DFT results

## ordered Ge$_{0.5}$Si$_{0.5}$O$_{2}$ (space group #9)
PBE results
a-axis lattice constant: 5.132 Å
lattice parameter b: 8.873 Å
lattice parameter c: 8.517 Å
mass density: 2.822 g/cm^3
nearest-neighbor distance averaged over all atoms: 1.650 Å
conventional unit cell angle β: 91.50 °

## S$_{4}$TaW, 2D form
PBE results
a-axis lattice constant: 3.273 Å
lattice parameter b: 5.681 Å
nearest-neighbor distance averaged over all atoms: 2.436 Å
vertical height h between the lowest and highest atoms: 3.136 Å
min. Ta–1NN distance: 2.457 Å
d$_{max}$ from Ta to its first coordination shell: 2.479 Å

## Ba$_{2}$O$_{6}$SnTi (space group #123), at p = 9 GPa
PBE results
a-axis lattice constant: 4.033 Å
lattice parameter c: 8.029 Å
mass density: 6.832 g/cm^3
nearest-neighbor distance averaged over all atoms: 2.149 Å
min. Sn–1NN distance: 2.016 Å
d$_{max}$ from Sn to its first coordination shell: 2.082 Å

## ordered Ta$_{0.2}$Nb$_{0.8}$N (space group #8), under biaxial strain of -1.5% in the (001) plane
r²SCAN results
a-axis lattice constant: 12.41 Å
lattice parameter b: 2.907 Å
lattice parameter c: 5.920 Å
mass density: 9.726 g/cm^3
nearest-neighbor distance averaged over all atoms: 2.197 Å
min. Nb–1NN distance: 2.197 Å

## MoSe$_{4}$Ta (space group #187), under biaxial strain of -0.75% in the (0001) plane
PBE+D3(BJ) results
a-axis lattice constant: 3.328 Å
lattice parameter c: 12.69 Å
mass density: 8.087 g/cm^3
nearest-neighbor distance averaged over all atoms: 2.557 Å
min. Ta–1NN distance: 2.577 Å
d$_{max}$ from Ta to its first coordination shell: 2.577 Å

## Au$_{7}$Bi$_{3}$In$_{3}$Sn$_{2}$ (space group #156), under biaxial strain of -1% in the (0001) plane
PBE results
a-axis lattice constant: 4.575 Å
lattice parameter c: 20.90 Å
mass density: 11.35 g/cm^3
nearest-neighbor distance averaged over all atoms: 2.889 Å
min. Au–1NN distance: 2.780 Å
d$_{max}$ from Au to its first coordination shell: 3.418 Å

## ordered Hf$_{0.5}$Zr$_{0.5}$O$_{2}$ (space group #7), under biaxial strain of -1% in the (100) plane
LDA results
a-axis lattice constant: 5.103 Å
lattice parameter b: 5.107 Å
lattice parameter c: 5.168 Å
mass density: 8.342 g/cm^3
nearest-neighbor distance averaged over all atoms: 2.057 Å
min. O–1NN distance: 2.026 Å

## F$_{6}$FeNaV (space group #150)
PBE+U results
a-axis lattice constant: 9.242 Å
lattice parameter c: 4.656 Å

## NaLiFe2F6 (space group Amm2), spins ferromagnetic
PBEsol results
a-axis lattice constant: 7.400 Å
lattice parameter b: 2.833 Å
lattice parameter c: 10.18 Å
mass density: 3.979 g/cm^3
nearest-neighbor distance averaged over all atoms: 2.072 Å

## Al$_{2}$LaO$_{6}$Y (space group #123)
PBE results
a-axis lattice constant: 3.770 Å
lattice parameter c: 7.538 Å
mass density: 5.855 g/cm^3
nearest-neighbor distance averaged over all atoms: 2.029 Å
min. La–1NN distance: 2.666 Å
d$_{max}$ from La to its first coordination shell: 2.705 Å

## triclinic In3GaAlSb5 (space group P1, triclinic), ordered, space group Cm, 37% unlike pairs
PBE results
a-axis lattice constant: 4.567 Å
lattice parameter b: 7.923 Å
lattice parameter c: 10.25 Å
mass density: 5.147 g/cm^3
nearest-neighbor distance averaged over all atoms: 2.767 Å

## shcherbinaite (vanadium pentoxide), under biaxial strain of +3% in the (100) plane
r²SCAN results
a-axis lattice constant: 3.481 Å
lattice parameter b: 11.94 Å
lattice parameter c: 4.402 Å
mass density: 3.303 g/cm^3
nearest-neighbor distance averaged over all atoms: 1.694 Å
min. O–1NN distance: 1.589 Å
experiment: V2O5 (Pmmn): a = 11.51, c = 4.37 Å (single crystal, on the paper's own axes); unstrained V2O5 (Pmmn): density = 3.36 g/cm³ (293 K)

## hafnium germanate (HfGeO$_{4}$) (space group #115), at p = 4 GPa
PBE results
a-axis lattice constant: 3.438 Å
lattice parameter c: 5.403 Å
mass density: 8.193 g/cm^3
nearest-neighbor distance averaged over all atoms: 1.950 Å
min. Ge–1NN distance: 1.922 Å
d$_{max}$ from Ge to its first coordination shell: 1.922 Å

## Li$_{3}$O$_{12}$Te$_{4}$V (space group #1)
PBE results
a-axis lattice constant: 5.623 Å
lattice parameter b: 6.539 Å
lattice parameter c: 7.964 Å
mass density: 4.478 g/cm^3
nearest-neighbor distance averaged over all atoms: 1.878 Å

## face-centered cubic copper
PBE results
a-axis lattice constant: 3.619 Å
mass density: 8.906 g/cm^3
nearest-neighbor distance averaged over all atoms: 2.559 Å
experiment: a = 3.61 Å (fcc, 298 K), density = 8960 kg/m³ (at STP)

## BiCaPt (space group #187), at p = 2 GPa
PBEsol results
a-axis lattice constant: 4.699 Å
lattice parameter c: 3.572 Å
mass density: 10.80 g/cm^3
nearest-neighbor distance averaged over all atoms: 2.891 Å
⟨d$_{NN}$⟩ (Ca site, 12-fold coordination): 3.248 Å

## Al$_{5}$InO$_{12}$W (space group #1), under biaxial strain of -0.5% in the (001) plane
PBE results
a-axis lattice constant: 5.629 Å
lattice parameter b: 5.764 Å
lattice parameter c: 6.088 Å
mass density: 5.510 g/cm^3
nearest-neighbor distance averaged over all atoms: 1.892 Å
min. Al–1NN distance: 1.820 Å

## open-framework silicon (Si24), under biaxial strain of -1.5% in the (100) plane
PBEsol results
a-axis lattice constant: 3.857 Å
lattice parameter b: 10.53 Å
lattice parameter c: 12.47 Å
mass density: 2.210 g/cm^3
nearest-neighbor distance averaged over all atoms: 2.312 Å
min. Si–1NN distance: 2.307 Å
experiment: Si (Cmcm): a = 3.815, b = 10.684, c = 12.628 Å (single crystal, 100 K, single-crystal X-ray diffraction, on the paper's own axes); unstrained Si (Si24, Cmcm): density = 2.163 g/cm³

## hexagonal boron nitride, under biaxial strain of -1.2% in the (0001) plane
rVV10 results
a-axis lattice constant: 2.489 Å
lattice parameter c: 6.642 Å
mass density: 2.313 g/cm^3
nearest-neighbor distance averaged over all atoms: 1.437 Å
min. B–1NN distance: 1.437 Å
d$_{max}$ from B to its first coordination shell: 1.437 Å
experiment: unstrained BN (graphite-like, P63/mmc): density = 2.25 g/cm³ (crystal specific gravity); unstrained BN (hexagonal (layered), P63/mmc): a = 2.504, c = 6.661 Å

## O$_{5}$STi (space group #62)
PBE results
a-axis lattice constant: 11.20 Å
lattice parameter b: 5.304 Å
lattice parameter c: 6.649 Å
mass density: 2.689 g/cm^3
nearest-neighbor distance averaged over all atoms: 1.568 Å
min. S–1NN distance: 1.467 Å
experiment: a = 10.953, b = 5.152, c = 6.426 Å (298 K, diffraction, on the paper's own axes); O5STi (orthorhombic, Pmn21): density = 2.96 g/cm³

## MgO$_{3}$Zn$_{2}$ (space group #12), uniaxial [100] strain of +0.8%
PBEsol results
a-axis lattice constant: 15.74 Å
lattice parameter b: 3.011 Å
lattice parameter c: 5.189 Å
mass density: 5.823 g/cm^3
nearest-neighbor distance averaged over all atoms: 2.111 Å
min. Mg–1NN distance: 2.100 Å

## Mn$_{6}$Ni$_{5}$Pt (space group #10), under biaxial strain of -3.6% in the (010) plane
PBE results
a-axis lattice constant: 6.557 Å
lattice parameter b: 3.096 Å
lattice parameter c: 8.162 Å
mass density: 8.810 g/cm^3
nearest-neighbor distance averaged over all atoms: 2.527 Å
min. Pt–1NN distance: 2.627 Å

## GaInO$_{3}$ (space group #155), under biaxial strain of -1% in the (0001) plane
PBEsol results
a-axis lattice constant: 5.231 Å
lattice parameter c: 14.05 Å
mass density: 6.960 g/cm^3
nearest-neighbor distance averaged over all atoms: 2.023 Å
min. O–1NN distance: 1.971 Å
d$_{max}$ from O to its first coordination shell: 2.081 Å

## BIn$_{2}$LaO$_{6}$ (space group #155)
PBE results
a-axis lattice constant: 5.394 Å
lattice parameter c: 15.67 Å
mass density: 5.996 g/cm^3
nearest-neighbor distance averaged over all atoms: 1.848 Å

## PbSSeSn (space group #10)
PBEsol results
a-axis lattice constant: 7.254 Å
lattice parameter b: 4.188 Å
lattice parameter c: 7.263 Å
mass density: 6.976 g/cm^3
nearest-neighbor distance averaged over all atoms: 2.945 Å

## MgCdSe2 (space group P3m1)
PBE results
a-axis lattice constant: 4.321 Å
lattice parameter c: 7.013 Å
mass density: 4.315 g/cm^3
nearest-neighbor distance averaged over all atoms: 2.622 Å

## Nb$_{3}$S$_{8}$V$_{3}$ (space group #6)
PBEsol results
a-axis lattice constant: 9.260 Å
lattice parameter b: 3.275 Å
lattice parameter c: 9.279 Å
mass density: 4.681 g/cm^3
nearest-neighbor distance averaged over all atoms: 2.379 Å
conventional unit cell angle β: 119.8 °

## stannite copper cadmium tin selenide (space group #121), under biaxial strain of +0.5% in the (001) plane
PBEsol results
a-axis lattice constant: 5.831 Å
lattice parameter c: 11.31 Å
mass density: 5.819 g/cm^3
nearest-neighbor distance averaged over all atoms: 2.450 Å
min. Sn–1NN distance: 2.590 Å
d$_{max}$ from Sn to its first coordination shell: 2.590 Å
experiment: unstrained Cu2CdSnSe4 (tetragonal, I-42m): a = 5.826 Å, density = 5.76 g/cm³ (experimental)

## ClI$_{5}$Rb$_{2}$Sn (space group #107), at p = 2 GPa
PBE results
a-axis lattice constant: 8.016 Å
lattice parameter c: 10.76 Å
mass density: 4.610 g/cm^3
nearest-neighbor distance averaged over all atoms: 3.010 Å

## NbO$_{8}$Ta$_{2}$W (space group #44)
PBEsol results
a-axis lattice constant: 6.953 Å
lattice parameter b: 6.955 Å
lattice parameter c: 5.715 Å
mass density: 9.213 g/cm^3
nearest-neighbor distance averaged over all atoms: 1.993 Å
min. O–1NN distance: 1.965 Å

## ordered ZnS$_{0.6}$Se$_{0.4}$ (space group #160), uniaxial [1-100] strain of +1%
PBE results
a-axis lattice constant: 3.957 Å
lattice parameter c: 48.18 Å
mass density: 4.461 g/cm^3
nearest-neighbor distance averaged over all atoms: 2.390 Å
min. Zn–1NN distance: 2.354 Å
d$_{max}$ from Zn to its first coordination shell: 2.489 Å

## α-sodium metavanadate (space group #15)
PBEsol results
a-axis lattice constant: 10.65 Å
lattice parameter b: 9.540 Å
lattice parameter c: 5.898 Å
mass density: 2.873 g/cm^3
nearest-neighbor distance averaged over all atoms: 1.815 Å
conventional unit cell angle β: 109.8 °
experiment: a = 10.543, b = 9.458, c = 5.876 Å (powder XRD, on the paper's own axes), density = 2.91 g/cm³ (α, monoclinic, single crystal, calculated from measured cell, X-ray density)